Simulation summary

formula  space group  case  observed  theory  remark  result
hcp Cu  -  (0001) plane strained biaxially by +1.6%  unstrained Cu (Fm-3m): volume = 11.83 Å³/atom (diffraction)  r²SCAN+rVV10  -  volume per atom 11.6 Å³/atom
Ni₂Co₅Fe₇  No. 10  (001) plane strained biaxially by -1%  -  PET-OMat-S (machine-learned potential)  -  volume per atom 11.4 Å³/atom
GeSSe  No. 9  -  -  DFT (r2SCAN)  -  electron band mass 1.01 m₀
GeSe  -  sheet, on the lattice of GeS  -  HSE06@PBE  -  electron affinity 3.24 eV
BiAg₂Ni₆Sb  No. 25  -  -  MACE-MPA-0 (machine-learned potential)  without LO-TO splitting  maximum zone-center phonon frequency (no LO-TO splitting) 268 cm^-1
ordered WSe₁.₅S₀.₅  -  isolated sheet, +1% in-plane biaxial strain  -  Stillinger-Weber (force field)  -  strain energy Es 2.866 meV per atom; avg. in-plane σ2D (tension > 0) 1.473 N/m
AlMnBi₂O₆  No. 123  at a pressure of 8 GPa  -  DFT (PBE)  -  volume per atom 10.9 Å³/atom
PtSSe  No. 186  -  -  PBE+D3(BJ)  -  volume per atom 19.7 Å³/atom
Zn₂Cd₂SeSTe₂  No. 156  -  -  hybrid DFT (HSE06)  -  calculated band-gap energy 1.65 eV
GeSb₂S₄  -  isolated sheet  -  PW91  doubtful  valence band maximum below the vacuum level 5.11 eV
ordered MgS₀.₅Se₀.₅  No. 8  -  -  DFT (PBEsol)  -  calculated band-gap energy 2.75 eV
AgW₄  No. 139  -  -  DFT (PBE)  -  unit-cell parameter a 3.256 Å; cell length c 15.61 Å; density ρ 16.93 g/cm3; average nearest-neighbor distance ⟨dNN⟩ 2.722 Å
IrCoNiSi6  I4mm  -  -  MACE-MPA-0 (machine-learned potential)  -  polycrystalline shear modulus in the Voigt-Reuss-Hill approximation 48.65 GPa; Hill-averaged Young's modulus 133.6 GPa; C11 244.6 GPa; C12 112.8 GPa; C13 160.4 GPa; C33 232.6 GPa
AlCu₂Ag  No. 216  -  -  DFT (PBE)  -  volume per atom 14.2 Å³/atom
h-BN  P63/mmc  +3% biaxial strain in the (0001) plane, other dimensions held  unstrained BN (hexagonal, P63/mmc): band gap = 5.8 eV (298 K)  TPSS  -  calculated band-gap energy 3.39 eV
AlSc₂N₃  No. 164  -  -  PET-OMAD-S (machine-learned potential)  -  volume per atom 12.1 Å³/atom
Ag₂H  No. 164  -  -  SevenNet-0 (machine-learned potential)  -  minimum optical phonon frequency ω_min at the Γ point (imaginary modes negative) -475.8 cm^-1
SnTiBa₂O₆  No. 225  -  -  RPBE  -  formation energy per atom -2.42 eV per atom
AlVGe2  R3m  at 5 GPa  -  TPSS  -  mean Fermi velocity ⟨vF⟩ 2.377 10⁵ m/s
In2GaAl2P5  Imm2  -  -  PET-OMat-S (machine-learned potential)  -  bulk modulus B0 71 GPa
CaF2-type CoSi₂  -  +1% strain applied along the [111] axis  -  DFT (PBEsol)  -  average DOS within approximately ±0.2 eV of the Fermi level 0.339 states/eV per atom; mean Fermi velocity ⟨vF⟩ 7.557 10⁵ m/s; strain energy Es 1.027 meV per atom; uniaxial normal stress (compression negative) 2.560 GPa
Al₄NPAs₂  No. 82  -  -  hybrid DFT (HSE06)  -  calculated band-gap energy 1.62 eV
Mg  No. 166  -  Mg (hcp, P63/mmc): bulk modulus = 35 GPa (298 K)  DFT (LDA)  -  bulk modulus B0 42 GPa
4H-Ge  No. 194  (0001) plane strained biaxially by +3%  -  DFT (PBEsol)  -  lattice strain Δd/d0 of the (0001) planes -1.127 %
orthorhombic Ca₂Si  -  -  band gap = 0.9 eV (298 K, from conductivity slope or optical absorption edge, not stated which)  PBE0@PBE  -  calculated lowest direct bandgap 1.272 eV
In4C2Ge  R3m  -  -  rev-vdW-DF2  -  density ρ 6.356 g/cm3; average nearest-neighbor distance ⟨dNN⟩ 2.430 Å; unit-cell parameter a 3.579 Å; cell length c 39.29 Å; first-shell ⟨d⟩ at the In site 2.368 Å
P₂Se₃  -  isolated sheet  -  DFT (PBEsol)  -  reciprocal of the direction-averaged inverse hole effective mass 0.645 m₀
GaIn₃PSb₃  No. 25  (001) plane strained biaxially by +2.25%  -  DFT (PBEsol)  -  minimum optical phonon frequency ω_min at the Γ point (imaginary modes negative) 35.57 cm^-1
ordered Mg₀.₂₅Zn₀.₇₅S  No. 156  (0001) plane strained biaxially by +1.5%  -  DFT (PBEsol)  -  volume per atom 20.4 Å³/atom
YRe2SiC  Cmcm  +4.5% shear strain between [001] and [010]  -  DFT (LDA)  -  average DOS within approximately ±0.2 eV of the Fermi level 0.412 states/eV per atom
Al₂Cu₃Pt₃  No. 166  -  -  PET-OMat-S (machine-learned potential)  -  volume per atom 14.4 Å³/atom
TaSi₄C₅  No. 160  -  -  PET-MAD-S 1.6 (machine-learned potential)  -  minimum optical phonon frequency ω_min at the Γ point (imaginary modes negative) 96.63 cm^-1